DFT results

| crystal | space group | system | method | remark | result | measured |
|---|---|---|---|---|---|---|
| forsterite (magnesium orthosilicate) | Pnma | - | DFT-PBE | - | calculated direct gap E$_g$^dir 4.65 eV | optical gap 7.5 eV (forsterite, single crystal, onset of absorption, possibly excitonic, band gap may be higher, optical transmission) |
| NaCl-type sodium bromide | - | - | revPBE+D3 | - | atomic volume 25.6 Å³ per atom | volume 26.64 Å³/atom (diffraction) |
| C15 ZrZn2 | Fd-3m | - | BLYP | - | unit-cell edge length a 7.518 angstrom | a = 7.39 Å (cubic) |
| tetragonal CsAuBr3 perovskite | I4/mmm | - | DFT-PBE | - | heat of formation -0.92 eV/atom | - |
| SrO2 | I4/mmm | - | DFT-HSE06 | - | calculated electronic band gap 4.59 eV | - |
| zirconium trichloride | P6$_3$/mcm | - | revTPSS | it relaxed far from the starting structure | spin moment at the Zr site 0.00 μB | - |
| cubic perovskite strontium germanate | - | - | revPBE+D3 | - | shear modulus (isotropic average) 123 GPa; Young's modulus (isotropic average) 296 GPa; isotropic transverse contraction ratio 0.202; c$_{11}$ 295 GPa; c$_{12}$ 101 GPa; c$_{13}$ 101 GPa | - |
| tetragonal CeCoIn5 | P4/mmm | - | vdW-DF3-opt2 | - | heat of formation -0.27 eV/atom | - |
| alpha-tungsten | - | - | rev-vdW-DF2 | - | c$_{33}$ 536 GPa; c$_{44}$ 146 GPa; c$_{66}$ 146 GPa | C44 151 GPa (bcc, single crystal, 298 K) |
| Cu2NiSn | Fm-3m | - | PBE0 | - | unit-cell edge length a 6.030 angstrom | a = 5.92 Å (Cu2AlMn type (L21)) |
| manganese germanium diphosphide | I-42d | - | HSE06+D3 | D3 may have made this false | atomic volume 20.2 Å³ per atom | - |
| rock-salt LaP | Fm-3m | - | r²SCAN+rVV10 | - | atomic volume 27.7 Å³ per atom | volume 27.18 Å³/atom (diffraction) |
| HfGeO4 | I41/a | - | AM05 | - | shear modulus (isotropic average) 97.5 GPa; Young's modulus (isotropic average) 257 GPa; isotropic transverse contraction ratio 0.316; c$_{11}$ 430 GPa; c$_{12}$ 178 GPa; c$_{13}$ 140 GPa | - |
| rock-salt manganese(II) oxide | Fm-3m | - | optB88-vdW | - | heat of formation -1.50 eV/atom | formation enthalpy -1.996 eV/atom (powder, tabulated thermochemical value) |
| AgAlTe2 | I-42d | on the r2SCAN+rVV10 structure | G₀W₀@PBE | - | calculated electronic band gap 2.07 eV | band gap 2.27 eV |
| Ca10Ge16B6O51 | Pba2 | on the r2SCAN structure | PBE0 | - | calculated direct gap E$_g$^dir 5.76 eV | - |